DFT results

hybrid DFT (HSE06) gives Al₃GaO₄ (C2, No. 5) (under biaxial strain of -2% in the (001) plane) a mean atomic volume of 12 Å3/atom. DFT (r2SCAN) predicts that YAg₂Ga₂ (I4/mmm, No. 139) (5 GPa) has a mean atomic volume of 19 Å3/atom. DFT (PBEsol) predicts that HfZr2PtAu2Al3 (Amm2) (-4.5% biaxial strain in the (001) plane) has a mean atomic volume of 17 Å3/atom. PET-OMat-S (machine-learned potential) predicts that Pb₄Sn₃Se₂Te₅ (R3m, No. 160) has a mean atomic volume of 33 Å3/atom. DFT (r2SCAN) gives LiFeHfSnO₆ (R3, No. 146) (remark: not the ground state) a mean atomic volume of 11 Å3/atom. DFT (PBEsol) predicts that Rb₂CaBr₂I₂ (I4/mmm, No. 139) has a mean atomic volume of 41 Å3/atom. r2SCAN+D3(BJ) predicts that GeH₄ (I4̄3m, No. 217) (remark: doubtful: two programs disagree under rev-vdW-DF2) has a mean atomic volume of 14 Å3/atom. r2SCAN+rVV10 gives Hf₂SnS₄Se₂ (P3m1, No. 156) (under biaxial strain of +0.75% in the (0001) plane) a mean atomic volume of 24 Å3/atom. DFT (PBEsol) gives A15 Mo₃Ir a mean atomic volume of 15 Å3/atom. r2SCAN+rVV10 predicts that AlB₂N₃ (P6₃/m, No. 176) has a mean atomic volume of 10 Å3/atom. SevenNet-l3i5 (machine-learned potential) predicts that V₂C (Pnma, No. 62) has a mean atomic volume of 11 Å3/atom. In experiments on V2C (Pbcn), the volume is 10.99 Å³/atom (diffraction). PET-OMat-S (machine-learned potential) predicts that UPtSn (P-62m) (+1% uniaxial strain along [1-100]) has a mean atomic volume of 22 Å3/atom. Measurements on unstrained UPtSn (F-43m) find a volume of 24.14 Å³/atom (diffraction). r2SCAN+D3(BJ) gives RuSb4 (C2221) a mean atomic volume of 25 Å3/atom. PET-OMat-S (machine-learned potential) predicts that LaRuMnSi2 (I-4m2) has a mean atomic volume of 18 Å3/atom. MEAM (force field) predicts that FeMn₃Ni₃ (R3m, No. 160) has a mean atomic volume of 12 Å3/atom. PET-OMAD-S (machine-learned potential) predicts that Lu₂C₂N₄O (C2/c, No. 15) has a mean atomic volume of 11 Å3/atom. SevenNet-l3i5 (machine-learned potential) gives Mn₅FePt₂Ni₈ (P1̄, No. 2) (under biaxial strain of -2% in the (001) plane) a mean atomic volume of 12 Å3/atom. SevenNet-0 (machine-learned potential) gives Ni₈Sn₃ (C2/m, No. 12) a mean atomic volume of 13 Å3/atom. PET-OMat-S (machine-learned potential) gives NbRh (P4/mmm, No. 123) a mean atomic volume of 16 Å3/atom. In experiments on it, the volume is 15.38 Å³/atom (diffraction). SCAN predicts that In2O3 (P63mc) (at 12 GPa) has a mean atomic volume of 12 Å3/atom. As measured, In2O3 (R-3c) at ambient pressure has a volume of 12.61 Å³/atom (diffraction). DFT (PBEsol) gives Mn2Fe3Co2Ni3 (P4/mmm) a mean atomic volume of 10 Å3/atom. PET-OMAD-S (machine-learned potential) predicts that Ga₂In₂P₃As (Cc, No. 9) has a mean atomic volume of 23 Å3/atom. DFT (r2SCAN) gives Sc₂IrNi₂Pt (P1, No. 1) a mean atomic volume of 15 Å3/atom. DFT (PBEsol) gives Ag₂BiSbO₄ (C2, No. 5) (remark: doubtful: two programs disagree under PBEsol) a mean atomic volume of 18 Å3/atom.